[DFT (r2SCAN)] FeGe2 in P42/mnm: calculated energy band gap = 0.27 eV [measured: FeGe2 (I4/mcm): band gap = 0 eV (metallic, no gap)]
[PBEsol+SOC] Sc2Sn in #139: calculated energy band gap = 0.00 eV
[hybrid DFT (HSE06)] BaMoO4 in #88, on the lattice of PbMoO4: calculated energy band gap = 5.55 eV [measured: unstrained BaMoO4 (I41/a): band gap = 4.43 eV (Urbach fit of absorption edge)]
[HSE12s] ordered Nb4Mo0.5W0.5 in #2: calculated energy band gap = 0.00 eV
[DD-RSH-CAM] delafossite CuAlO2 in R-3m: calculated energy band gap = 4.24 eV
[DFT (PBEsol)] V3Ru in Fm-3m: calculated energy band gap = 0.00 eV
[optB88-vdW] V2Mn in #139, -1.5% biaxial strain in the (110) plane, other dimensions held: calculated energy band gap = 0.00 eV
[SCAN] Mg3Nb2O8 in #12, -4.5% uniaxial strain along [001], other dimensions held: calculated energy band gap = 4.95 eV
[HSE06+D3] C3IN in #11: calculated energy band gap = 4.32 eV
[DFT (PBEsol)] MgCd3Sn2O8 in R-3m: calculated energy band gap = 0.43 eV
[vdW-DF2] LiSeS7 in #8: calculated energy band gap = 0.00 eV
[DFT (r2SCAN)] K2SnHfSe4 in P2/m: calculated energy band gap = 0.23 eV
[DD-r²SCANH] Cu2CdSiS4 in Pmn21, at 7.5 GPa: calculated energy band gap = 2.84 eV [measured: Cu2CdSiS4 (orthorhombic, Pmn21) at ambient pressure: band gap = 2.45 eV]
[r²SCAN+rVV10+SOC] SnTe2 in P63/mmc: calculated energy band gap = 0.00 eV
[DD-r²SCANH] Be6S5O in P31m, +1.6% biaxial strain in the (0001) plane, other dimensions held: calculated energy band gap = 5.27 eV
[DD-r²SCANH] FrBaF3 in #221: calculated energy band gap = 9.83 eV
[HSE12+SOC] CaMgScWO6 in #8: calculated energy band gap = 0.00 eV
[hybrid DFT (HSE06)] Sr6Ca2N4Se in #160, -0.8% biaxial strain in the (0001) plane: calculated energy band gap = 0.69 eV
[DFT-LDA] YTiInAl in #99, on the lattice of YScInAl: calculated energy band gap = 0.00 eV
[HSE12s] Zr2Cu3 in #129: calculated energy band gap = 0.00 eV
[PBEsol+D3(BJ)] RbGaGeBr6 in #149: calculated energy band gap = 1.94 eV
[CAM-B3LYP] AgTlS2 in #115: calculated energy band gap = 2.98 eV [measured: AgTlS2 (phase not stated): band gap = 1.1 eV]
[rVV10] monoclinic Ba2BiSbO6, +1% uniaxial strain along [100]: calculated energy band gap = 1.59 eV
[rev-vdW-DF2] GeS2 in #122 (remark: doubtful: it relaxed to a cell whose proportions differ from the given one's by over 8%): calculated energy band gap = 2.12 eV [measured: GeS2 (phase not stated): band gap = 3.4 eV]